First-principles data

In experiments on LiNbO3 (R3c) at ambient pressure, the volume is 10.55 Å³/atom (diffraction). When lithium niobate (#9) (at 12 GPa) is calculated with PET-OMat-S (machine-learned potential), the volume is 10.1 Å³ per atom.

We ran PET-OMat-S (machine-learned potential) on Co4HfZrSi4 (#65) (at 5 GPa) and found that its volume is 13.1 Å³ per atom.

When L21 LaAg2In (+2.25% biaxial strain in the (110) plane) is calculated with RPBE, the density of states within about 0.2 eV of the Fermi level is 0.421 states/eV per atom and the mean Fermi velocity is 5.792 10⁵ m/s.

We ran LDA+SOC on WC-type VN (P-6m2) and found that its mean Fermi velocity is 2.392 10⁵ m/s.

When unstrained CsAu (CsCl type, Pm-3m) is measured, the density is 7.065 g/cm³. We ran PBE on CsCl-type cesium auride (#221) (+2.4% uniaxial strain along [001]) and found that its density is 6.476 g/cm³, its mean distance to the nearest neighbour is 3.802 Å, its shortest distance from Au to its first shell of neighbours is 3.802 Å, its longest distance from Au to its first shell of neighbours is 3.802 Å and its mean transverse strain is -0.564 %.

Experiment gives Rb3TiF7 (P4/mbm) a = 8.202, c = 5.979 Å (K3SiF7 type). Experiment gives Rb3TiF7 (phase not stated) a density of 3.63 g/cm³. We ran PBE on Rb3TiF7 (#127) and found that its lattice constant a is 8.300 Å, its lattice constant c is 6.041 Å, its density is 3.490 g/cm³, its mean distance to the nearest neighbour is 2.265 Å, its shortest distance from Rb to its first shell of neighbours is 2.827 Å and its longest distance from Rb to its first shell of neighbours is 3.114 Å.

We ran PET-OMAD-S (machine-learned potential) on Cr5B3 (#140) (-1.2% uniaxial strain along [001]) and found that its energy relative to the unstrained cell is 1.672 meV/atom and its uniaxial stress, positive in tension is -4.925 GPa.

When GeSi2O6 (#5) is calculated with PET-OMat-S (machine-learned potential), the volume is 13.6 Å³ per atom.

We ran EAM (force field) on Cu2Al3 (#71) (-0.8% uniaxial strain along [100]) and found that its energy relative to the unstrained cell is 0.616 meV/atom and its uniaxial stress, positive in tension is -1.840 GPa.

When ordered Ta0.75Nb0.25C (#12) (-0.8% uniaxial strain along [010]) is calculated with PBEsol, the density of states within about 0.2 eV of the Fermi level is 0.334 states/eV per atom, the energy relative to the unstrained cell is 1.250 meV/atom and the uniaxial stress, positive in tension is -4.262 GPa.

When rubidium niobate (#99) (on the lattice of KNbO3) is calculated with GW (G0W0 from PBE), the calculated smallest direct gap is 3.406 eV.

When WMo3O12 (Pm) is calculated with PBEsol, the hole mass (harmonic mean over directions) is 1.747 m_e.

We ran SevenNet-0 (machine-learned potential) on Fe3PtPdNi (#38) (-0.8% uniaxial strain along [100]) and found that its volume is 13.0 Å³ per atom.

When Ba3Ru2CoO9 (#164) is calculated with PBE+U, the lattice constant a is 5.816 Å and the lattice constant c is 14.04 Å.

As measured, Ba2ZrTiO6 (alloy, Pm-3m) has a band gap of 3.3 eV (diffuse reflectance). We ran AM05 on Ba2ZrTiO6 (#99) and found that its calculated band gap is 2.34 eV.

We ran r2SCAN on CdSnO2 (#129) (at 3 GPa) and found that its lattice constant a is 4.065 Å, its lattice constant c is 9.173 Å, its density is 5.766 g/cm³, its mean distance to the nearest neighbour is 2.222 Å, its shortest distance from Sn to its first shell of neighbours is 2.273 Å and its longest distance from Sn to its first shell of neighbours is 2.273 Å.